Calculated properties

compound & space group & system & method & remark & result & measured \\
\hline
Ag5In4 & P-1 & - & HSE & - & theoretical band gap E$_g$ 0.00 eV & - \\
wolframite-type NiMoO4 & P2/c & Fe substituting for Ni, 1 in 4 & PBEsol+SOC & not the ground state & total spin moment per cell 9.986 μ_B; highest spin magnetic moment among all atomic sites 3.729 μ_B; largest magnitude of the atomic orbital moment μ$_L$ 0.143 μ_B & - \\
HfCoAl$_2$ & P4/mmm & - & GGA-PBEsol & - & DOS near E$_F$ (about ±0.4 eV) 0.654 states/eV per atom; spin polarization around the Fermi energy -1.33 %; highest spin magnetic moment among all atomic sites 0.291 μ_B & - \\
dinickel boride & I4/mcm & B-site Al, with 25% aluminum & LDA & doubtful: the k-mesh, or the interpolation on it, may be too coarse & DOS near E$_F$ (about ±0.4 eV) 0.663 states/eV per atom & - \\
Zr$_5$TaZn$_4$ & P4/mmm & - & GGA-PBEsol & - & C$_{33}$ 139.5 GPa; C$_{44}$ 68.90 GPa; ν$_{VRH}$ 0.362 & - \\
CeRuSi$_3$ & I4mm & (100)-oriented surface, 8.3 Å thick film & r2SCAN+SOC & - & theoretical band gap E$_g$ 0.00 eV & bulk CeRuSi3 (I4mm): band gap = 0 eV (a metal, no gap) \\
tetragonal yttrium oxychloride & - & (100)-oriented surface, 9.7 Å thick film & r²SCAN & - & CBM depth below vacuum 1.28 eV & - \\
α-arsenic tritelluride & - & - & r2SCAN+rVV10 & - & lattice parameter along the a axis 14.63 Å; b-axis lattice constant 4.027 Å; c-axis lattice parameter 9.980 Å; cell angle beta (conventional cell) 94.84 ° & a = 14.4 Å (300 K, on the paper's own axes) \\